DFT results

## ZrGeSi2O8 in Cmm2
RPBE results
average volume per atom: 9.9 A^3/atom

## Ga4Te3Se in P3m1, uniaxial strain ε = +1% along [0001]
PET-OMat-S+D3(BJ) (machine-learned potential) results
average volume per atom: 28.8 A^3/atom

## CoCuAl2 in P4/mmm
DFT (PBE) results
formation energy: -0.40 eV/atom

## SnC5Si2 in P3m1
r²SCAN+SOC results
average volume per atom: 11.0 A^3/atom

## MgZn2O3 in P6_3mc, uniaxial strain ε = +0.8% along [1-100]
PET-OMAD-S (machine-learned potential) results
energy difference ΔE with respect to the unstrained lattice: 0.266 meV per atom
tension-positive uniaxial stress: 0.924 GPa

## W2MoCrC4 in Pmm2, -0.5% biaxial strain in the (001) plane
DFT (PBEsol) results
cell length a: 2.847 Å
lattice parameter b: 5.522 Å
cell parameter along the c axis: 4.946 Å
mass per unit volume: 12.04 g/cm3
mean NN distance: 2.124 Å
smallest first-neighbour distance of chromium: 2.101 Å

## Fe4SnSi3 in R3, uniaxial strain ∥ [0001]: +1%, transverse dimensions constant
DFT (PBE) results
net magnetization: 0.51 μB per atom

## TiSiC2 in Cm
DFT-LDA results
directionally averaged hole effective mass (harmonic mean): 0.843 mₑ

## SnHf3O8 in P3m1, +1% (0001) biaxial strain
DFT-LDA results
me*: 1.11 mₑ

## TiZr2NbSi4 in Pmm2
LAK results
remark: doubtful: it includes the strain energy of another functional's geometry
formation energy: -0.35 eV/atom

## C3Ge2Si in P3m1
PBE0 results
calculated electronic band gap: 3.25 eV

## Pb3ZnS4 in R-3m
PBE+D3 results
calculated minimum direct energy gap: 0.459 eV

## AuVO2 in R-3m, uniaxial strain ε = +0.75% along [0001]
PBE+D3(BJ) results
DOS within ~0.2 eV of EF: 0.399 states/eV per atom
mean Fermi velocity ⟨vF⟩: 3.103 10⁵ m/s
spin polarization near the Fermi level: 75.33 %
largest atomic spin magnetic moment: 0.969 Bohr magnetons
energy difference ΔE with respect to the unstrained lattice: 0.006 meV per atom
tension-positive uniaxial stress: 0.342 GPa

## BaSrTi2O6 in Pm, +3% uniaxial strain along [100]
revTPSS results
me*: 0.68 mₑ

## YInN2 in R-3m, on the lattice of ScInN2
DFT (PBEsol) results
remark: without LO-TO splitting
highest optical phonon frequency at Γ: 636 cm^-1

## CoSbS in P2_13, uniaxial strain ε = -1.5% along [001]
PBE0 results
remark: doubtful: the step to a band edge, which was taken from another method's bands, may not hold here
calculated electronic band gap: 2.21 eV
measured: unstrained CoSbS (Pbca): band gap 0.62 eV (single crystal, 10 K, absorption edge in optical conductivity)